Computed values

NiBaSe2O8 (R-3, #148) | MS0 (remark: doubtful) | orientationally averaged effective hole mass (harmonic average): 3.027 mₑ
VZrBaSrO6 (F-43m, #216) | GGA-PBEsol | cell volume per atom: 12.9 A^3/atom
intermetallic Ti2Fe3Al (P4/mmm, #123) | rMS-RPBEl | near-Fermi-level density of states (DOS, window half-width ≈ 0.2 eV): 0.709 states/eV per atom
intermetallic V2Fe2Co3 (R3m, #160) | GGA-PBEsol | calculated Eg: 0.00 eV
2H-WSe2 | LDA | calculated lowest direct band-gap energy E_dir: 1.620 eV; vs experimental value: smallest direct gap = 1.71 eV (2H, 77 K, A exciton transition energy, exciton binding not added)
lanthanum palladium gallium silicide (LaPdGa2Si) (I4mm, #107) | PET-OMat-S (machine-learned potential) | incompressibility: 85 GPa
powellite (MoCaO4) | HSE06 | calculated Eg: 5.05 eV; vs experimental value: band gap = 3.79 eV (tetragonal scheelite, powder, UV-vis diffuse reflectance)
A15 Mo3Si (Pm-3n, #223) | HISS | calculated Eg: 0.00 eV; vs experimental value: band gap = 0 eV (a metal, no gap)